Within r²SCAN+rVV10, the Ag3BiTe4 (001) surface (P-1) is found to have a work function Φ of 5.33 eV.
Within DFT (r2SCAN), Ir2BeGa (Fm-3m) is found to have a modulus of rigidity (G) of 120 GPa and a Young's modulus E of 313 GPa.
Within r²SCAN+rVV10, Sc4TaN5 (Immm) is found to have a total magnetic moment per atom of 0.00 μB/atom.
Ti3MoC3 (Cmcm) was studied in DFT (r2SCAN), where its formation energy per atom equals -0.76 eV per atom.
The (116) surface of CuHgSe2 (I-42d) was studied in DFT (r2SCAN), where its specific surface energy equals 0.34 J m⁻².
Within r²SCAN, against HSE06's band edges, interstitial nitrogen (N(i)) in Ag2CuPS4 (I-4) is found to have an acceptor ionization energy of 1.40 eV and a depth of the defect's deepest level from the nearer band edge of 0.93 eV.
Within the study of adsorption in HSE06+D4 (starting from r²SCAN's structures), the Sr2Ag(AsO4)2 (001) surface (C2/m) is found to have an adsorption energy ΔE_H calculated with HSE06+D4 of -1.73 eV.
Within DFT (r2SCAN), LiHf2Al3 (R-3m) (remark: the magnetic order is undecided) is found to have a site magnetic moment (max.) of 0.36 μ_B, a net magnetization of 0.00 T, a magnitude of the spin polarization at the Fermi level of 0.00 % and a min(E_non-FM) − EFM of -1 meV per magnetic atom.
Within DFT (r2SCAN), the (111) surface of ScRu2Sb (Fm-3m) is found to have a work function Φ of 3.01 eV.
the HgZn3Se4 (010) surface (Pmn21) was studied in r²SCAN+rVV10, where its ionization potential equals 5.82 eV.
Within DFT (r2SCAN), the (010) surface of HfZr2N (Cmc21) is found to have an E_ads(H) from r2SCAN of -1.205 eV.
Within r²SCAN+rVV10, Sc5Co2In4 (Pbam) is found to have a bulk modulus B of 86 GPa.
Within DD-r²SCANH, calcium oxalate (CaC2O4) (Pmna) is found to have a theoretical electronic band gap of 7.96 eV.
The (01-15) surface of Ti2VMo2 (R-3m) was studied in DFT (PBEsol), where its specific surface energy equals 2.47 J m⁻².
Ba2Ti5O9 (Pmm2) was studied in r²SCAN+U, where its volume per atom equals 12.4 Å³ per atom.
Within DD-r²SCANH, tetragonal calcium titanate is found to have a theoretical electronic band gap of 4.25 eV. When CaTiO3 (orthorhombic perovskite, Pnma) is measured, the band gap is 3.62 eV (powder, 300 K, UV-vis diffuse reflectance).